Computed values

Formula	Space group	Case	Functional	Remark	Result	experimental value
Mo2W3N5	P-6m2	-	DFT-PBE	-	volume 10.3 Å³/atom	-
ordered Zn<sub>3</sub>Sb<sub>1.5</sub>As<sub>0.5</sub>	R-3m	-	DFT-r2SCAN	-	volume 23.5 Å³/atom	-
Fe1 La2 O6 Ti1	P4/mmm	-	DFT-r2SCAN	-	net magnetic moment 0.39 μB/atom	-
In1 O6 Sr2 Ta1	C2/m	-	DFT-r2SCAN	-	formation energy -3.00 eV/atom	-
rock-salt zinc(II) oxide	Fm-3m	-0.8% biaxial strain in the (001) plane	PET-OMat-S (machine-learned potential)	-	energy relative to the unstrained cell 0.716 meV/atom; mean in-plane stress, positive in tension -1.411 GPa	-
B1 lead(II) sulfide	-	-	SevenNet-l3i5 (machine-learned potential)	-	shear modulus (Hill average) 25.00 GPa; Young's modulus (Hill average) 64.78 GPa; elastic constant C11 115.6 GPa; elastic constant C12 21.48 GPa; elastic constant C44 15.90 GPa; Poisson's ratio (Hill average) 0.296	shear modulus = 31.9 GPa (galena, 298 K, isotropic average), Young's modulus = 84 GPa (cubic, polycrystal, 293 K, isotropic average from single-crystal data), C11 = 127 GPa (rock salt, 300 K), C12 = 28.9 GPa (galena, 298 K), C44 = 25 GPa (single crystal), Poisson's ratio = 0.276 (isotropic average of measured elastic constants)
ordered W<sub>0.5</sub>Mo<sub>0.5</sub>Se<sub>2</sub>	-	two-dimensional crystal	rSCAN	-	computed smallest direct gap 1.550 eV	-
B1 Ga1 P1 Sb1	P3m1	+1.6% biaxial strain in the (10-10) plane, other dimensions held	DFT (LDA)	without LO-TO splitting	highest zone-center phonon frequency 650 cm-1	-
Bi2FeAlO6	R3	-	PW91	doubtful	mean electron effective mass 6.87 m_e	-
beta-magnesium silicide	-	-	vdW-DF2	-	lowest optical phonon at the zone centre (negative if imaginary) 258.9 cm⁻¹	-
GaAlTe3	C2/m	-	DFT-PBEsol	-	formation energy -0.27 eV/atom	-
ordered WS<sub>1.5</sub>Se<sub>0.5</sub>	-	two-dimensional crystal, on the lattice of Ti2S3Se	DFT-PBE	doubtful	ionization energy 4.99 eV	-
PtAu	Pm-3m	-	EAM (force field)	-	shear modulus (Hill average) 32.57 GPa; Young's modulus (Hill average) 93.22 GPa; energy relative to the CuPt type structure -28.92 meV/atom; Poisson's ratio (Hill average) 0.431	-
SiO2	P6222	-3% biaxial strain in the (10-10) plane	BKS (force field)	-	energy relative to the unstrained cell 18.08 meV/atom; mean in-plane stress, positive in tension -6.988 GPa	-
Ga6 Mg1 Pd1	P4/mmm	-	MS2	-	density of states within about 0.2 eV of the Fermi level 0.264 states/eV per atom	-
Mo1 O6 Te1	Pmm2	-	DFT-r2SCAN	doubtful	density of states within about 0.2 eV of the Fermi level 0.062 states/eV per atom	-
SrBaRu2O6	Fm-3m	-	DFT-PBE	-	density of states within about 0.2 eV of the Fermi level 0.503 states/eV per atom; spin polarisation near the Fermi level 3.26 %	-
ordered Ga<sub>0.75</sub>Al<sub>0.25</sub>N	Pm	-1% biaxial strain in the (001) plane	DFT-PBE	-	hole mass (harmonic mean over directions) 0.542 m_e; energy relative to the unstrained cell 2.792 meV/atom; mean in-plane stress, positive in tension -3.812 GPa	-
Ge1 Hf1 N2	P4/mmm	-	DFT-PBE	-	formation energy -0.52 eV/atom	-
N3 Nb1 Ta2	P-6m2	-	LDA (VWN)	-	density of states within about 0.4 eV of the Fermi level 0.270 states/eV per atom	-
Mo1 N5 Ta2 W2	P3m1	+2.4% biaxial strain in the (0001) plane	DFT-PBEsol	-	lattice constant a 2.955 Å; lattice constant c 14.07 Å; density 13.98 g/cm³; mean distance to the nearest neighbour 2.197 Å; shortest distance from W to its first shell of neighbours 2.168 Å; longest distance from W to its first shell of neighbours 2.222 Å	-
P2 Pb1 Ru1	R3m	at 4 GPa	DFT-PBEsol	-	lattice constant a 3.820 Å; lattice constant c 20.00 Å; density 7.300 g/cm³; mean distance to the nearest neighbour 2.318 Å	-
cesium thallium trichloride (CsTlCl<sub>3</sub>)	Fm-3m	-1% uniaxial strain along [110]	rSCAN	-	energy relative to the unstrained cell 0.149 meV/atom; uniaxial stress, positive in tension -0.104 GPa	-
Ce2 O6 Pb1 Sn1	R3	+3% biaxial strain in the (0001) plane	DFT-PBEsol	-	strain normal to the (0001) plane -1.024 %	-